First-principles data

r²SCAN+D3(BJ) run on SrMg2P2O8 (#148) finished: mean atomic volume = 11.0 A^3/atom
BEEF-vdW run on MnP-type NiSi, uniaxially strained by -1% along [001] finished: mean atomic volume = 12.2 A^3/atom [experimental value: unstrained NiSi (Pnma): volume 12.15 Å³/atom (diffraction)]
PET-OMAD-S (machine-learned potential) run on Sc3In2GaN6 (#10) finished: mean atomic volume = 11.4 A^3/atom
rVV10 run on Hf2ZrMoSe8 (#12) (remark: not the ground state) finished: mean atomic volume = 24.9 A^3/atom
PBEsol run on TiTaMnNi (#216), +1% (001) biaxial strain finished: mean atomic volume = 13.5 A^3/atom
PBE0+SOC run on LiInTe2 (#164), P = 6 GPa finished: mean atomic volume = 23.7 A^3/atom
vdW-DF-cx run on ordered Sc0.5Al0.5N (#166), P = 2.5 GPa finished: mean atomic volume = 9.8 A^3/atom
PBEsol run on LaRh2Zn3 (#191), uniaxially strained by +1% along [1-100] finished: mean atomic volume = 17.1 A^3/atom